Crystal & Symmetry & Case & measured & Method & Remark & Result \\
\hline
ScGa2CrSe6 & Pmn21 & - & - & r2SCAN+rVV10 & - & computed minimum direct energy gap 1.51 eV \\
LiGdHfO4 & I-4m2 & - & - & r2SCAN & - & mean atomic volume 13.6 Å^3/atom \\
Zr3GeO8 & I-42m & - & - & r2SCAN & - & ΔEf -3.27 eV/atom \\
ThOsTa2O3 & Cmme & - & - & r2SCAN & - & mean atomic volume 14.8 Å^3/atom \\
Y2Zn2TaN5 & Pm & - & - & r2SCAN & - & ΔEf -1.15 eV/atom \\
CoAl3O6 & R32 & - & - & r2SCAN & - & mean atomic volume 8.5 Å^3/atom \\
PbY2ZrO6 & C2 & - & - & r2SCAN & - & net magnetization 0.00 μB per atom \\
V3SnC & Pm-3m & (3 1 0) facet & - & r2SCAN & - & specific surface energy 1.96 J m-2 \\
scrutinyite-type SnO2 & - & spin-unpolarized & SnO2 (P42/mnm): volume 11.91 Å³/atom (diffraction) & r2SCAN+U+rVV10 & - & mean atomic volume 11.8 Å^3/atom \\
YTiN & Cmm2 & - & - & r2SCAN & - & mean atomic volume 16.3 Å^3/atom \\
NiRhSe4 & P2/m & - & - & r2SCAN & - & ΔEf -0.38 eV/atom \\
cubic NbN & - & (3 1 1) facet & - & r2SCAN & perhaps lowered by a distortion & specific surface energy 1.77 J m-2 \\